Simulation summary

DFT-r2SCAN gives Ga4As3Sb (space group R3m) (-1.6% biaxial strain in the (0001) plane) an energy relative to the unstrained cell of 6.367 meV/atom and a mean in-plane stress, positive in tension of -2.616 GPa.
DFT-PBE predicts that BeHgS2 (space group P4/mmm) has a volume of 17.9 Å³/atom.
DFT-PBEsol gives MnP-type zirconium monotelluride (space group Pnma) (-0.5% strain applied along the [100] axis) a density of states within about 0.2 eV of the Fermi level of 0.419 states/eV per atom.
Experimentally, unstrained HCdOCl (P63mc) has a volume of 14.87 Å³/atom (diffraction). PET-OMat-S (machine-learned potential) gives HCdOCl (space group P63mc) (+2.4% uniaxial strain along [11-20]) a volume of 16.1 Å³/atom.
DFT-PBEsol predicts that trigonal Ti4S3Se5 (space group P3m1) has a theoretical band gap of 0.00 eV.
rVV10 gives trigonal SnGeO4 (space group P-3m1) (remark: doubtful) a theoretical band gap of 1.26 eV.
MACE-MPA-0 (machine-learned potential) predicts that orthorhombic SnSi2O6 (space group C222) (+3% biaxial (100) strain at constant perpendicular cell length) has an energy relative to the unstrained cell of 17.46 meV/atom and a mean in-plane stress, positive in tension of 5.431 GPa.
r2SCAN+D3(BJ)-ATM gives tetragonal SrCaZrTiO6 (space group P-42c) (+1% strain applied along the [001] axis) a volume of 12.5 Å³/atom.
PET-OMAD-S (machine-learned potential) predicts that GeSn5 (space group P3m1) (-4.5% uniaxial strain along [0001]) has an energy relative to the unstrained cell of 12.42 meV/atom and a uniaxial stress, positive in tension of -2.586 GPa.
DFT (LDA) gives AgBiO2 (space group Pmc21) (remark: doubtful: it relaxed to a cell whose proportions differ from the given one's by over 8%) a volume of 15.0 Å³/atom.
As measured, Bi (R-3m) has a volume of 35.38 Å³/atom (diffraction). DFT-PBE predicts that hexagonal bismuth (space group P6_3/mmc) has a volume of 31.7 Å³/atom.
DFT-PBEsol predicts that LiAuSb (space group F-43m) has a density of states within about 0.4 eV of the Fermi level of 0.416 states/eV per atom.
DFT-r2SCAN gives NiAgCu2 (space group I-4m2) (+1.2% uniaxial strain along [110]) a lattice constant a of 3.734 Å, a lattice constant c of 7.273 Å, a density of 9.619 g/cm³, a mean distance to the nearest neighbour of 2.606 Å, a shortest distance from Cu to its first shell of neighbours of 2.606 Å and a longest distance from Cu to its first shell of neighbours of 2.654 Å.
DFT-PBE predicts that InAl3N4 (space group Pm) (+1.5% biaxial strain in the (001) plane) has a longest distance from Al to its first shell of neighbours of 1.983 Å and a strain normal to the (001) plane of -0.968 %.
LDA (VWN)+U predicts that a 2D sheet of cobalt chloride has a net magnetic moment of 1.00 μB/atom.
Experiment gives unstrained CaO (Fm-3m) a volume of 13.97 Å³/atom (293 K, diffraction). WC predicts that calcium oxide ((001) plane strained biaxially by +3%) has a volume of 14.2 Å³/atom.
DFT-PBEsol gives orthorhombic ZrRuSi4 (space group Amm2) a formation energy of -0.51 eV/atom.
rSCAN gives cubic Nb6PtAu (space group Pm-3) ((001) plane strained biaxially by -0.8%) a theoretical band gap of 0.00 eV.
DFT-PBEsol predicts that tetragonal In2GaAlSb4 (space group P-4m2) ((001) plane strained biaxially by +2.4%) has an energy relative to the unstrained cell of 7.038 meV/atom and a mean in-plane stress, positive in tension of 1.422 GPa.
r2SCAN+D3(BJ) predicts that NbW3S2Se6 (space group P3m1) (+1.2% biaxial strain in the (0001) plane) has a volume of 20.6 Å³/atom.
DFT-PBE gives zincblende SiGe a volume of 22.1 Å³/atom.
Measurements on Cu2InGaTe4 (alloy, I-42d) find a band gap of 1.27 eV (film, optical absorption). mBJ gives Cu2InGaTe4 (space group I-4) (-1.5% uniaxial strain along [001]) a theoretical band gap of 0.99 eV.
DFT-r2SCAN gives trigonal CdHgZn2S4 (space group P3m1) a volume of 22.5 Å³/atom.
PET-MAD-S 1.6+D3(BJ) (machine-learned potential) gives trigonal W2MoS6 (space group P3m1) ((0001) plane strained biaxially by +3%) (remark: without LO-TO splitting) a highest zone-center phonon frequency of 428 cm-1.
PET-OMat-S (machine-learned potential) predicts that monoclinic ZrTi3Si4 (space group Pm) (under +2.25% shear between [001] and [010]) has an energy relative to the unstrained cell of 3.409 meV/atom and a shear stress of 3.084 GPa.
In experiments on unstrained HgTe (F-43m), the density is 8.081 g/cm³ (single crystal, 290 K). DFT-PBEsol predicts that cubic mercury telluride (space group F-43m) (+1.6% strain applied along the [001] axis) has a density of 7.851 g/cm³, a mean distance to the nearest neighbour of 2.825 Å, a shortest distance from Hg to its first shell of neighbours of 2.825 Å, a longest distance from Hg to its first shell of neighbours of 2.825 Å and a mean transverse strain of -0.658 %.
DFT-PBEsol predicts that orthorhombic CaAl2HfO6 (space group Imm2) has a formation energy of -3.21 eV/atom.
When unstrained WS2 (R3m) is measured, the volume is 17.74 Å³/atom (diffraction). r2SCAN+D3(BJ) gives 3R-tungsten disulfide (space group R3m) ((0001) plane strained biaxially by -1.5%) a volume of 17.6 Å³/atom.
DFT-PBE predicts that RhO2 (space group P42/mnm) has a volume of 10.7 Å³/atom.
DFT-PBEsol gives trigonal TaNbCN (space group P3m1) ((11-20) plane strained biaxially by +1.2%) a theoretical band gap of 0.00 eV.
PW91 gives a sheet of GeBi2Te4 (+1% uniaxial strain along a shortest lattice vector) a mean electron effective mass of 0.12 m_e.
As measured, unstrained BaF2 (Fm-3m) has a volume of 19.86 Å³/atom (diffraction). PBE+D3 predicts that cubic barium fluoride (+1.6% strain applied along the [111] axis) has a volume of 20.3 Å³/atom.